HSE03 gives Pt4Au2Se3S3 [No. 156] a calculated band gap of 0.0 eV.
DFT-HSE06 gives IrAgCu2Al4 [P3m1] a calculated band gap of 0.0 eV.
DFT-r2SCAN predicts that Al5RhPt2 [P3m1] has a calculated band gap of 0.0 eV.
DFT-HSE06 predicts that SmSF [No. 129] (remark: doubtful) has a calculated band gap of 1.1 eV. Experiment gives it a band gap of 2.53 eV (optical absorption edge).
HSE03 gives RuNiCo4 [No. 12] a calculated band gap of 0.0 eV.
DFT-r2SCAN predicts that BaSrCa2Sb2O [No. 107] has a calculated band gap of 1.0 eV.
DFT-r2SCAN gives cadmium carbodiimide [No. 122] (constrained to the ZnCN2 lattice) a calculated band gap of 2.8 eV.
DFT-PBEsol predicts that Ti2Ni4ZnAl [No. 164] has a calculated band gap of 0.0 eV.
DFT-r2SCAN gives CoNiCu3 [No. 44] (P = 20 GPa) a calculated band gap of 0.0 eV.
M06 gives Ag2SbGaSe4 [No. 40] a calculated band gap of 1.1 eV.
HISS gives MgAg2Cd [No. 123] a calculated band gap of 0.0 eV.
TASK predicts that SrTaH7 [No. 11] has a calculated band gap of 2.7 eV.